{"formula": "Ca5Sn2As6 (calcium tin arsenide)", "sg": "#55", "xc": "r²SCAN", "volume [Å³/atom]": 25.8}
{"formula": "PdZr7O16 (palladium zirconium oxide)", "sg": "#1", "xc": "r²SCAN", "volume [Å³/atom]": 11.4}
{"formula": "Ca3Zn2Ge3 (calcium zinc germanide)", "sg": "#63", "xc": "r²SCAN", "formation energy [eV/atom]": -0.61}
{"formula": "GeAs2Se4", "sg": "#166", "xc": "HSE", "calculated band gap [eV]": 0.59}
{"formula": "Au2SnO3 (gold tin oxide)", "sg": "#19", "xc": "r²SCAN", "remark": "no self-trapped carrier was found", "hole self-trapping energy [eV]": 0.00}
{"formula": "Hf2ZrN4 (hafnium zirconium nitride)", "sg": "#12", "case": "(31-1)-oriented surface", "xc": "r²SCAN", "surface energy [J/m2]": 1.39}
{"formula": "rocksalt CrN", "sg": "#225", "xc": "r²SCAN+rVV10", "largest atomic moment [μB]": 2.31, "magnetisation [T]": 0.00, "lead of parallel spins over the best other order [meV per magnetic atom]": -258, "expt.": "ordered moment 2.4 μB (for Cr, in the orthorhombic phase below the Néel point, by neutron diffraction)"}
{"formula": "PaTaO5 (protactinium tantalum oxide)", "sg": "#15", "xc": "r²SCAN", "volume [Å³/atom]": 14.2}
{"formula": "LiSb2(PO4)3", "sg": "#14", "xc": "r²SCAN+rVV10", "formation energy [eV/atom]": -2.13}
{"formula": "Zr5Pb3B (zirconium lead boride)", "sg": "#193", "case": "(11-20)-oriented surface", "xc": "r²SCAN", "surface energy [J/m2]": 1.36}
{"formula": "cubic perovskite SrTiO3", "xc": "r²SCAN+rVV10", "density [g/cm³]": 5.15, "energy above competing phases [meV/atom]": -52, "cohesive energy [eV/atom]": 6.59, "expt.": "density 5.13 g/cm³ (specific gravity)"}
{"formula": "Cs3ZnBr5 (cesium zinc bromide)", "sg": "#140", "xc": "r²SCAN+rVV10", "density [g/cm³]": 4.23, "energy above competing phases [meV/atom]": -2, "cohesive energy [eV/atom]": 3.04}
{"formula": "BiInSe3 (bismuth indium selenide)", "sg": "#160", "xc": "optB86b-vdW", "density [g/cm³]": 6.85, "energy above competing phases [meV/atom]": -2}
{"formula": "stannite Cu2ZnGeSe4", "sg": "I-42m", "case": "(110) surface, slab: large", "xc": "RPBE", "adsorption energy of S by RPBE [eV]": 0.48}
{"formula": "ordered K0.5Na0.5S", "sg": "#189", "xc": "r²SCAN+rVV10", "density [g/cm³]": 2.01, "energy above competing phases [meV/atom]": 46, "cohesive energy [eV/atom]": 3.09}
{"formula": "CuBe31O32 (copper beryllium oxide)", "sg": "#42", "xc": "r²SCAN", "formation energy [eV/atom]": -2.87}